With PBE, we obtain for monoclinic B1 C5 Hf3 Ta3 (space group #8) ((001) in-plane biaxial strain of +1.6%, no out-of-plane cell relaxation) a D(E) averaged from about 0.4 eV below to about 0.4 eV above EF of 0.269 states/eV per atom. Calculations on Ca2Sb (space group I4/mmm) with PBE yield a mean atomic volume of 32.2 A^3/atom. Experimentally, Ca2Sb (I4mm) has a volume of 30.04 Å³/atom (diffraction). Calculations on CdO (space group F-43m) (+1.5% biaxial strain in the (001) plane, other dimensions held) with PET-OMat-S (machine-learned potential) (remark: without LO-TO splitting) yield a top zone-centre optical mode of 297 cm⁻¹. Experiment gives unstrained CdO (rocksalt, Fm-3m) a highest zone-centre phonon of 262 cm⁻¹ (infrared measurements). With AM05, we obtain for AuZn (space group R-3m) a mean atomic volume of 15.5 A^3/atom. Measurements on AuZn (Pm-3m) find a volume of 15.48 Å³/atom (diffraction). With SevenNet-l3i5 (machine-learned potential), we obtain for cubic Co3 Fe1 (space group #221) (using the Pt3Fe cell parameters) a Voigt–Reuss–Hill shear modulus of 28.40 GPa, an E_Hill of 76.96 GPa, a C11 of 112.2 GPa, a C12 of 76.39 GPa, a C44 of 38.73 GPa and a polycrystalline Poisson's ratio ν (Hill average) of 0.355. Calculations on NiHgZn2 (space group P4/mmm) with PET-OMat-S (machine-learned potential) yield a lowest ω_opt(Γ) (< 0 if imaginary) of 18.66 cm⁻¹. Calculations on tetragonal SnO (+1.2% (001) biaxial strain) with optB88-vdW yield a lowest ω_opt(Γ) (< 0 if imaginary) of 109.6 cm⁻¹. With PBE, we obtain for rhombohedral Al1 In1 N10 Sc8 (space group #166) (12 GPa) a volumetric strain of -5.258 %.